Calculated properties

revPBE run on NiCuAl2 (P4/mmm), +2% equibiaxial strain in (001), other strain components zero finished: near-Fermi-level density of states (DOS, window half-width ≈ 0.2 eV) = 0.255 states/eV per atom
PW91 run on RuCoSi2 (P4/mmm), at p = 6 GPa finished: near-Fermi-level density of states (DOS, window half-width ≈ 0.2 eV) = 0.473 states/eV per atom
DFT-LDA run on MoVS4 (P-6m2) finished: near-Fermi-level density of states (DOS, window half-width ≈ 0.2 eV) = 0.511 states/eV per atom, maximum atom-resolved spin moment = 0.001 μ_B
LAK run on TaTi3Si4 (Pm) finished: near-Fermi-level density of states (DOS, window half-width ≈ 0.2 eV) = 0.439 states/eV per atom
DFT-LDA run on CrCo3Tl2Se4 (P-4m2), +3.6% shear strain between [110] and [001] (remark: doubtful) finished: near-Fermi-level density of states (DOS, window half-width ≈ 0.2 eV) = 0.527 states/eV per atom, DOS spin polarization near EF = 39.08 %, maximum atom-resolved spin moment = 2.536 μ_B
GGA-PBEsol run on RhPtAl2 (P4/mmm) finished: near-Fermi-level density of states (DOS, window half-width ≈ 0.2 eV) = 0.403 states/eV per atom, average Fermi velocity = 6.117 10⁵ m/s, free-carrier plasma energy averaged over all directions = 6.411 eV, intraband plasma energy for polarisation parallel to the basal plane = 7.209 eV, unscreened plasma frequency along c = 4.402 eV, directionally averaged resistivity–mean free path product = 9.651 10⁻¹⁶ Ω m²
GGA-PBE run on RhCuAl4 (P4/mmm) (remark: doubtful: the k-mesh, or the interpolation on it, may be too coarse) finished: near-Fermi-level density of states (DOS, window half-width ≈ 0.2 eV) = 0.470 states/eV per atom
GGA-PBEsol run on EuAu2Sn (Fm-3m), (110) plane strained biaxially by +2.4% (remark: doubtful) finished: near-Fermi-level density of states (DOS, window half-width ≈ 0.2 eV) = 1.054 states/eV per atom, DOS spin polarization near EF = 64.53 %
GGA-PBEsol run on RuIrAg2Al5 (Pmm2), with the lattice vectors of RuIrCu2Al5 finished: near-Fermi-level density of states (DOS, window half-width ≈ 0.2 eV) = 0.694 states/eV per atom
GGA-PBE run on CuPdNiGa (F-43m), at p = 2.5 GPa finished: near-Fermi-level density of states (DOS, window half-width ≈ 0.2 eV) = 0.537 states/eV per atom, average Fermi velocity = 5.569 10⁵ m/s
WC run on Co2Pt2PdNi (C2/m), (001) plane strained biaxially by +1% finished: near-Fermi-level density of states (DOS, window half-width ≈ 0.2 eV) = 1.116 states/eV per atom, DOS spin polarization near EF = -59.56 %, maximum atom-resolved spin moment = 1.973 μ_B
DFT-LDA run on AgSb3 (Pm-3m) finished: near-Fermi-level density of states (DOS, window half-width ≈ 0.2 eV) = 0.625 states/eV per atom
DFT-LDA run on ZrMoN2 (P-3m1), +1% axial strain in the [1-100] direction finished: near-Fermi-level density of states (DOS, window half-width ≈ 0.2 eV) = 0.328 states/eV per atom, average Fermi velocity = 3.556 10⁵ m/s, E_strained − E_unstrained = 1.302 meV atom⁻¹, uniaxial tensile stress (negative in compression) = 3.952 GPa
GGA-PBE run on β-Co finished: near-Fermi-level density of states (DOS, window half-width ≈ 0.2 eV) = 1.140 states/eV per atom, average Fermi velocity = 3.800 10⁵ m/s, DOS spin polarization near EF = -73.67 %, maximum atom-resolved spin moment = 1.697 μ_B [experimental value: Co (cubic close-packed (fcc), nanocrystalline, Fm-3m): ordered moment = 1.8 μB (film, 21.6 nm, for Co, 300 K, SQUID magnetometry)]
GGA-PBEsol run on Ta2NbC3 (Amm2), with the lattice vectors of Ta2NbN3 finished: near-Fermi-level density of states (DOS, window half-width ≈ 0.2 eV) = 0.711 states/eV per atom
WC run on LiMgF2 (P4/mmm), at p = 10 GPa finished: near-Fermi-level density of states (DOS, window half-width ≈ 0.2 eV) = 0.208 states/eV per atom, average Fermi velocity = 4.516 10⁵ m/s
GGA-PBEsol run on TiHfCN (R3m), +3% axial strain in the [0001] direction finished: near-Fermi-level density of states (DOS, window half-width ≈ 0.2 eV) = 0.304 states/eV per atom, average Fermi velocity = 6.660 10⁵ m/s, E_strained − E_unstrained = 12.93 meV atom⁻¹, uniaxial tensile stress (negative in compression) = 12.75 GPa
r2SCAN+D3(BJ) run on NbWSe3Te (P3m1), +1% uniaxial strain along [1-100] finished: near-Fermi-level density of states (DOS, window half-width ≈ 0.2 eV) = 0.522 states/eV per atom, E_strained − E_unstrained = 0.978 meV atom⁻¹, uniaxial tensile stress (negative in compression) = 1.486 GPa
r²SCAN run on TaGe (F-43m) finished: near-Fermi-level density of states (DOS, window half-width ≈ 0.2 eV) = 0.685 states/eV per atom, average Fermi velocity = 4.365 10⁵ m/s, elastic tensor component C11 = 111.1 GPa, elastic tensor component C12 = 89.84 GPa, elastic tensor component C44 = -8.60 GPa
GGA-PBE run on hcp Ti finished: near-Fermi-level density of states (DOS, window half-width ≈ 0.2 eV) = 1.093 states/eV per atom, average Fermi velocity = 2.711 10⁵ m/s
GGA-PBEsol run on AuAgPdSn (P3m1), with the lattice vectors of AuCuPdSn finished: near-Fermi-level density of states (DOS, window half-width ≈ 0.2 eV) = 0.384 states/eV per atom, average Fermi velocity = 8.039 10⁵ m/s
GGA-PBEsol run on cubic perovskite SrNbO3 (remark: doubtful) finished: near-Fermi-level density of states (DOS, window half-width ≈ 0.2 eV) = 0.237 states/eV per atom
GGA-PBE run on CoAu2AgSn4 (P2/m) finished: near-Fermi-level density of states (DOS, window half-width ≈ 0.2 eV) = 0.526 states/eV per atom, DOS spin polarization near EF = -13.41 %, maximum atom-resolved spin moment = 0.580 μ_B
GGA-PBEsol run on Fe2CoNi5 (Pmmm), -0.8% biaxial strain in the (100) plane finished: near-Fermi-level density of states (DOS, window half-width ≈ 0.2 eV) = 0.651 states/eV per atom, DOS spin polarization near EF = -54.31 %, maximum atom-resolved spin moment = 2.753 μ_B, E_strained − E_unstrained = 1.276 meV atom⁻¹, average of the two in-plane principal stresses (tension taken as positive) = -2.488 GPa
revTPSS run on NbVP2 (Imm2), (001) plane strained biaxially by -1.5% (remark: doubtful) finished: near-Fermi-level density of states (DOS, window half-width ≈ 0.2 eV) = 0.242 states/eV per atom
GGA-PBE run on Mo2Ru2NiSi4 (P3m1) finished: near-Fermi-level density of states (DOS, window half-width ≈ 0.2 eV) = 0.660 states/eV per atom
LAK run on PdAuSn4Sb4 (C222) finished: near-Fermi-level density of states (DOS, window half-width ≈ 0.2 eV) = 0.445 states/eV per atom
DFT-LDA run on TaVS5 (I4mm), at p = 3 GPa finished: near-Fermi-level density of states (DOS, window half-width ≈ 0.2 eV) = 0.540 states/eV per atom
DFT-LDA run on Cu3Au-type Ni3Mn finished: near-Fermi-level density of states (DOS, window half-width ≈ 0.2 eV) = 1.083 states/eV per atom, average Fermi velocity = 2.288 10⁵ m/s, DOS spin polarization near EF = 9.80 %, maximum atom-resolved spin moment = 3.205 μ_B [experimental value: ordered moment = 3.2 μB (for Mn, ordered alloy)]
GGA-PBEsol run on TaWCN (R3m), +3% [0001] uniaxial strain, lateral dimensions fixed finished: near-Fermi-level density of states (DOS, window half-width ≈ 0.2 eV) = 0.304 states/eV per atom, average Fermi velocity = 6.708 10⁵ m/s, E_strained − E_unstrained = 12.10 meV atom⁻¹, uniaxial tensile stress (negative in compression) = 11.90 GPa
LAK run on HfNb2O6 (C222) finished: near-Fermi-level density of states (DOS, window half-width ≈ 0.2 eV) = 0.621 states/eV per atom
r²SCAN run on rock-salt SiC, (001) plane strained biaxially by +2% finished: near-Fermi-level density of states (DOS, window half-width ≈ 0.2 eV) = 0.141 states/eV per atom